{"formula": "rock salt yttrium monosulfide", "xc": "DFT-r2SCAN", "bulk modulus B0 [GPa]": 100, "expt.": "bulk modulus = 96.95 GPa"}
{"formula": "NiPd2CuSn4", "sg": "C2/m", "xc": "SevenNet-l3i5 (machine-learned potential)", "bulk modulus B0 [GPa]": 92}
{"formula": "GST124", "case": "nanosheet, uniaxial Δa/a0 = -2%, with a the shortest lattice vector", "xc": "DFT-PBEsol", "average nearest-neighbor distance [Å]": 2.932, "separation of the outermost nuclei along the surface normal [Å]": 10.99, "shortest Ge–neighbor distance in the first coordination shell [Å]": 2.775, "longest Ge bond length in the first coordination shell [Å]": 2.801, "in-plane lateral strain [%]": 0.473}
{"formula": "MgFePd6", "sg": "Cmcm", "xc": "EAM (force field)", "atomic volume [A^3/atom]": 15.0}
{"formula": "shandite-type Ni3In2Se2", "case": "biaxially strained by +2% in the (0001) plane", "xc": "DFT-r2SCAN", "strain component in the direction normal to (0001) [%]": -1.537}
{"formula": "Rh3Pd2", "sg": "R-3m", "xc": "SevenNet-l3i5 (machine-learned potential)", "remark": "without LO-TO splitting", "highest Γ-point phonon frequency [cm-1]": 233}
{"formula": "tungsten disulfide", "sg": "P-6m2", "case": "3 GPa", "xc": "mTASK", "effective mass of electrons [m0]": 0.61}
{"formula": "GaB4As3PSb", "sg": "P1", "case": "biaxially strained by -1% in the (100) plane", "xc": "DFT-r2SCAN", "direction-averaged hole mass mh (harmonic mean) [m0]": 0.217, "E_strain [meV per atom]": 2.912, "mean biaxial stress (tension positive) [GPa]": -2.978}
{"formula": "Ti2S3", "sg": "R-3", "case": "-1.5% uniaxial strain along [11-20]", "xc": "DFT-HSE06", "atomic volume [A^3/atom]": 17.2}
{"formula": "Ti4IrNi3", "sg": "R-3m", "case": "biaxially strained by +0.8% in the (0001) plane", "xc": "SOGGA", "N(E) within ~0.2 eV of EF [states/eV per atom]": 1.233, "E_strain [meV per atom]": 1.242, "mean biaxial stress (tension positive) [GPa]": 2.170}
{"formula": "Ga2Al3N5", "sg": "Imm2", "xc": "mBJ", "effective mass of electrons [m0]": 0.30}
{"formula": "C4H4N6S2", "sg": "C2/c", "case": "at 4 GPa", "xc": "r2SCAN+rVV10", "direction-averaged hole mass mh (harmonic mean) [m0]": 2.059}
{"formula": "BaCuPS4", "sg": "I-4", "xc": "DFT-HSE06", "remark": "doubtful", "direction-averaged hole mass mh (harmonic mean) [m0]": 2.545}
{"formula": "Au3InBi", "sg": "P3m1", "case": "biaxially strained by +1% in the (0001) plane", "xc": "OFR2", "remark": "doubtful", "E_strain [meV per atom]": 1.549}
{"formula": "SrCu2GeO4", "sg": "P3221", "xc": "DFT-PBEsol", "heat of formation [eV atom⁻¹]": -1.58}
{"formula": "Al2B2NAs3", "sg": "Amm2", "xc": "DFT-HSE06", "lowest q = 0 optical phonon frequency ν_opt (minus sign if imaginary) [cm-1]": -568.0}
{"formula": "Cd4ScAlO7", "sg": "P63/mmc", "case": "with the lattice vectors of Zn4ScAlO7", "xc": "rSCAN", "theoretical direct band gap [eV]": 1.092}
{"formula": "Cu4ScInAl2S4Se4", "sg": "C2", "case": "+1% biaxial strain in the (100) plane", "xc": "DFT-PBEsol", "E_strain [meV per atom]": 1.319, "mean biaxial stress (tension positive) [GPa]": 1.084}
{"formula": "Ba2MgS2Br2", "sg": "I4/mmm", "case": "biaxially strained by +2.4% in the (001) plane", "xc": "DFT-r2SCAN", "atomic volume [A^3/atom]": 30.3}
{"formula": "In2Al3AsSb4", "sg": "R3m", "xc": "DFT-r2SCAN", "single-crystal elastic constant C33 [GPa]": 104.9, "single-crystal elastic constant C44 [GPa]": 25.61, "Poisson's ratio νH in the Hill approximation": 0.267, "empirical Vickers hardness estimate [GPa]": 4.420, "longitudinal sound velocity vl (polycrystalline) [km s⁻¹]": 4.391, "transverse sound velocity vt of the polycrystalline aggregate [km s⁻¹]": 2.475}
{"formula": "antiperovskite Ba3SnO", "sg": "Pm-3m", "xc": "DFT-r2SCAN", "a-axis lattice constant [Å]": 5.467, "mass density [g/cm^3]": 5.556, "average nearest-neighbor distance [Å]": 2.960, "shortest Sn–neighbor distance in the first coordination shell [Å]": 3.866, "longest Sn bond length in the first coordination shell [Å]": 3.866, "expt.": "a = 5.444 Å (single crystal, 295 K, single-crystal XRD)"}
{"formula": "SiH2Br2", "sg": "C2/c", "case": "6 GPa", "xc": "HSE06+D3", "theoretical direct band gap [eV]": 5.809}
{"formula": "Zr4FeNiAs2", "sg": "Pm", "xc": "DFT-r2SCAN", "N(E) within ~0.2 eV of EF [states/eV per atom]": 0.712}
{"formula": "LiLa2NbO6", "sg": "P21/c", "case": "+1.2% biaxial strain in the (001) plane", "xc": "DFT-HSE06", "theoretical direct band gap [eV]": 5.225, "E_strain [meV per atom]": 1.505, "mean biaxial stress (tension positive) [GPa]": 1.740}
{"formula": "Ru2Co2Cu2AlGa", "sg": "P4mm", "xc": "DFT-PBEsol", "a-axis lattice constant [Å]": 2.920, "c [Å]": 11.34, "mass density [g/cm^3]": 9.338, "average nearest-neighbor distance [Å]": 2.478}
{"formula": "GeSSe", "sg": "P63mc", "xc": "r2SCAN+rVV10", "bulk modulus B0 [GPa]": 39}
{"formula": "C5H5NO3", "sg": "Pnma", "case": "at 2 GPa", "xc": "r2SCAN+D3(BJ)", "theoretical E_gap [eV]": 3.96}
{"formula": "Pd6NiBi", "sg": "P4/mmm", "case": "-1% uniaxial strain along [001]", "xc": "DFT-HSE06", "net magnetization [μ_B/atom]": 0.28}
{"formula": "WTiIr2O8", "sg": "Cmm2", "case": "-1% biaxial strain in the (100) plane", "xc": "DFT (LDA)", "theoretical direct band gap [eV]": 0.661}
{"formula": "Ga4N3P", "sg": "Cm", "xc": "DFT-HSE06", "remark": "doubtful: it includes the strain energy of another functional's geometry", "heat of formation [eV atom⁻¹]": -0.34}
{"formula": "GeTe3", "sg": "P4/mmm", "xc": "DFT-r2SCAN", "remark": "doubtful", "N(E) within ~0.2 eV of EF [states/eV per atom]": 0.377, "mean carrier speed at the Fermi energy [10⁵ m/s]": 11.27}
{"formula": "C2N2Se3", "sg": "Pnma", "case": "1 GPa", "xc": "r2SCAN+D4", "remark": "doubtful", "direction-averaged hole mass mh (harmonic mean) [m0]": 1.262}